tetragonal HfO<sub>2</sub>, (100) surface, t<sub>film</sub> = 3.6 Å by revPBE => computed direct band gap 4.025 eV; vs measured: bulk HfO2 (monoclinic, P21/c): smallest direct gap 5.61 eV (powder, 300 K, diffuse reflectance)